DFT results

Crystal, Space group, System, Method, Remark, Result, expt.
Al₂Ga₃P₂Sb₃, R3m, +6.75% [112̄0]/[11̄00] shear strain, PET-OMat-S (machine-learned potential), without LO-TO splitting, maximum zone-center phonon frequency (no LO-TO splitting) 406 cm⁻¹, -
Sn₂HgPbSe₄, C2/m, -, PET-MAD-S 1.6 (machine-learned potential), -, average volume per atom 27.1 Å³/atom, -
LiO, P4₂/mnm, -, TM, -, average volume per atom 9.6 Å³/atom, LiO (P63/mmc): volume 8.47 Å³/atom (diffraction)
PtNbS₂Se₂, P3̄m1, -, r2SCAN+SOC, doubtful: it includes the strain energy of another functional's geometry, E_form -0.77 eV atom⁻¹, -
TaAlCa₂O₆, Fm3̄m, -, SevenNet-0 (machine-learned potential), -, isotropic shear modulus μ (Hill approximation) 96.29 GPa; Young's modulus E in the Hill approximation 244.5 GPa; elastic stiffness coefficient c11 306.2 GPa; elastic stiffness coefficient c12 112.2 GPa; elastic stiffness coefficient c44 95.82 GPa; polycrystalline Poisson's ratio ν (Hill average) 0.270, -
Pt₅W, P6̄2m, at p = 1.5 GPa, r2SCAN+SOC, -, DOS within ~0.2 eV of EF 0.991 states/eV per atom, -
KPtO6I, P312, +1.5% biaxial strain in the (11-20) plane, r2SCAN0, -, "computed direct gap Eg,dir 4.870 eV", -
Ga₃BP₄, Pmm2, -, PET-MAD-S 1.6 (machine-learned potential), -, isotropic shear modulus μ (Hill approximation) 65.79 GPa; Young's modulus E in the Hill approximation 159.9 GPa; polycrystalline Poisson's ratio ν (Hill average) 0.215; empirical-model Hv 9.934 GPa; polycrystalline longitudinal elastic wave velocity vl 6.720 km s⁻¹; transverse elastic wave velocity in the polycrystal 4.049 km s⁻¹, -
PtZn₅V₂, C222, -, HSE06, without LO-TO splitting, maximum zone-center phonon frequency (no LO-TO splitting) 241 cm⁻¹, -
InGaSe2, P3m1, +3% shear strain between [11-20] and [0001], PET-OMat-S+D3(BJ) (machine-learned potential), without LO-TO splitting, maximum zone-center phonon frequency (no LO-TO splitting) 261 cm⁻¹, -
BiIn, P4/nmm, -, r2SCAN, -, a-axis lattice constant 4.873 Å; unit-cell parameter c 5.310 Å; density ρ 8.529 g/cc; nearest-neighbor distance averaged over all atoms 3.088 Å; d_min(Bi–any atom) 3.088 Å, "a = 5, c = 4.77 Å (PH4I type (B10))"
Ge₃S₃Se₂Te, P3m1, -, r2SCAN+rVV10, -, density ρ 5.018 g/cc; nearest-neighbor distance averaged over all atoms 2.521 Å; a-axis lattice constant 3.501 Å; unit-cell parameter c 18.70 Å; average Ge-site bond length (6 nearest neighbors) 2.553 Å, -
MgKRbH₄, I4mm, -, PBEsol+D4, -, "computed direct gap Eg,dir 3.567 eV", -
NaH₃N₃C₃O₃Cl, R3m, -, r2SCAN, -, average volume per atom 13.5 Å³/atom, -
PdK₂S₂, Immm, -, PBEsol, -, εs 9.7, -
AlSb, P63/mmc, -, LDA, -, average volume per atom 22.5 Å³/atom, AlSb (F-43m): volume 28.86 Å³/atom (diffraction)
SrAg2GaAl, Imm2, -, PET-OMAD-S (machine-learned potential), doubtful: it relaxed to a cell whose proportions differ from the given one's by over 8%; without LO-TO splitting, maximum zone-center phonon frequency (no LO-TO splitting) 224 cm⁻¹, -
ordered Sn₀.₁₂₅Si₀.₈₇₅, P3m1, under biaxial strain of +3.6% in the (0001) plane, r2SCAN, -, strain perpendicular to the (0001) plane -0.984 %, -
ordered SrTe₀.₂₅Se₀.₇₅, R3̄m, cell parameters taken from Ba₄TeSe₃, PBEsol, -, εs 17.9, -
TaW3, Immm, -, r2SCAN+SOC, -, average volume per atom 16.3 Å³/atom, -
Ru₂YGe₂, I4/mmm, cell parameters taken from CaRu₂Ge₂, PBEsol, without LO-TO splitting, maximum zone-center phonon frequency (no LO-TO splitting) 286 cm⁻¹, -
2H-SiC, -, uniaxially strained by -1.2% along [11̄00], r2SCAN, -, energy difference ΔE with respect to the unstrained lattice 2.431 meV atom⁻¹; stress along the uniaxial loading direction (positive for tension) -6.237 GPa, -
HfSc₂Zn, P4/mmm, cell parameters taken from MgSc₂Hf, r2SCAN, doubtful: two programs disagree under PBEsol, "bulk resistivity × MFP, c direction 31.78 10⁻¹⁶ Ω m²", -
TiMoN2, Pmmn, -, r2SCAN, -, DOS within ~0.2 eV of EF 0.181 states/eV per atom, -
AgSrPO₄, Cmcm, -, TPSS, doubtful: it includes the strain energy of another functional's geometry, E_form -2.16 eV atom⁻¹, -
3R-NbSe₂, -, +1% biaxial (0001) strain at constant perpendicular cell length, r2SCAN+D3(BJ), -, softest optical mode frequency at q = 0 (negative if unstable) 131.8 cm⁻¹, -
MnLaSbO₆, P312, under biaxial strain of -3% in the (101̄0) plane, B3PW91, -, computed Eg 4.36 eV, -
ordered W₀.₇₅Mo₀.₂₅N, P3m1, -, PET-OMat-S (machine-learned potential), -, softest optical mode frequency at q = 0 (negative if unstable) 48.01 cm⁻¹, -
Ag2In, R3m, -, LDA (VWN), doubtful, average Fermi velocity 10.03 10⁵ m/s, -
ordered MgS₀.₂Te₀.₈, R3m, -, SCAN, doubtful: it includes the strain energy of another functional's geometry, E_form -1.08 eV atom⁻¹, -
PdMo₄Si₅, P4/mmm, -, r2SCAN+SOC, -, average volume per atom 13.9 Å³/atom, -
Rb2Zn2OSe2, C2/m, -, r2SCAN+D3(BJ), -, computed Eg 2.57 eV, -